compound; space group; case; observed; method; remark; result
Sr4SiGe3; Cm; -; -; r2SCAN; -; "density of states N(E) averaged over approximately E_F ± 0.2 eV 0.305 states/eV per atom; Voigt–Reuss–Hill shear modulus 31.62 GPa; Young's modulus E in the Hill approximation 76.35 GPa; Hill-averaged Poisson ratio 0.207; polycrystalline longitudinal elastic wave velocity v_l 4.439 km s⁻¹; polycrystalline transverse sound velocity 2.698 km s⁻¹"
L12 Ni3Fe; Pm-3m; +4.5% equibiaxial strain in (111); unstrained Ni3Fe (Pm-3m): ordered moment = 2.75 μB (for Fe, neutron diffraction); HSE06; -; "density of states N(E) averaged over approximately E_F ± 0.2 eV 0.157 states/eV per atom; spin polarization near E_F 64.18 %; highest spin moment of any atom 3.594 μ_B; ΔE vs. the undeformed cell 52.19 meV per atom; direction-averaged in-plane stress σ_ip (positive for tension) 14.72 GPa"
Ba2Pt3CuSn4; P-4m2; [001] axis strained uniaxially by +4.5%; -; PBEsol; -; "density of states N(E) averaged over approximately E_F ± 0.2 eV 0.519 states/eV per atom; longitudinal stress in uniaxial tension (+) or compression (−) 2.827 GPa"
In2GaS; Cmcm; -2% equibiaxial strain in (010); -; r2SCAN; -; "density of states N(E) averaged over approximately E_F ± 0.2 eV 0.325 states/eV per atom; direction-averaged in-plane stress σ_ip (positive for tension) -1.834 GPa"
PdCoCu4; Pmmm; -; -; PBEsol+SOC; -; "density of states N(E) averaged over approximately E_F ± 0.2 eV 0.798 states/eV per atom; highest spin moment of any atom 1.476 μ_B; maximum magnitude of the site-projected orbital moment 0.135 μ_B"
B2 PdCu; -; -; -; SCAN; doubtful: the average over energy may be far from the value at the Fermi level itself, and can even change the other way; density of states N(E) averaged over approximately E_F ± 0.2 eV 0.930 states/eV per atom
Ti2Fe2Rh2SiAl; P-4m2; -; -; HSE03; -; "density of states N(E) averaged over approximately E_F ± 0.2 eV 0.189 states/eV per atom; spin polarization near E_F 99.73 %; highest spin moment of any atom 1.178 μ_B"
Sc2HfAs3; I4/mmm; -; -; LDA; -; density of states N(E) averaged over approximately E_F ± 0.2 eV 0.293 states/eV per atom
MgZr3Ir2NiGa2; Amm2; -; -; TPSS; -; density of states N(E) averaged over approximately E_F ± 0.2 eV 0.591 states/eV per atom
Hf2CoCu3Al2; P3m1; -; -; PBEsol; -; density of states N(E) averaged over approximately E_F ± 0.2 eV 0.530 states/eV per atom
Ca2N2Br; C2/c; using the Ca2N2I cell parameters; -; HSE06; -; density of states N(E) averaged over approximately E_F ± 0.2 eV 0.137 states/eV per atom
SrZn4Ge3; P4/mmm; -; -; HSE06; -; "density of states N(E) averaged over approximately E_F ± 0.2 eV 0.134 states/eV per atom; Voigt–Reuss–Hill shear modulus 33.73 GPa; Young's modulus E in the Hill approximation 85.86 GPa; elastic stiffness constant C11 99.74 GPa; elastic stiffness constant C12 41.08 GPa; elastic stiffness constant C13 46.32 GPa"
scandium digermanide (ScGe2); Cmcm; (001) biaxial strain, ε_∥ = -2.4%, ε_⊥ = 0; -; r2SCAN; -; "density of states N(E) averaged over approximately E_F ± 0.2 eV 0.348 states/eV per atom; ΔE vs. the undeformed cell 13.37 meV per atom; direction-averaged in-plane stress σ_ip (positive for tension) -5.193 GPa"
ZrRuSi; P-62m; [11-20] axis strained uniaxially by +4.5%; -; r2SCAN; -; "density of states N(E) averaged over approximately E_F ± 0.2 eV 0.468 states/eV per atom; ΔE vs. the undeformed cell 24.52 meV per atom; longitudinal stress in uniaxial tension (+) or compression (−) 10.79 GPa"
NiCuAl4; P3m1; -2% equibiaxial strain in (10-10); -; optB88-vdW; -; density of states N(E) averaged over approximately E_F ± 0.2 eV 0.334 states/eV per atom
Hf2TiW3C2; P3m1; -; -; OFR2; -; density of states N(E) averaged over approximately E_F ± 0.2 eV 0.901 states/eV per atom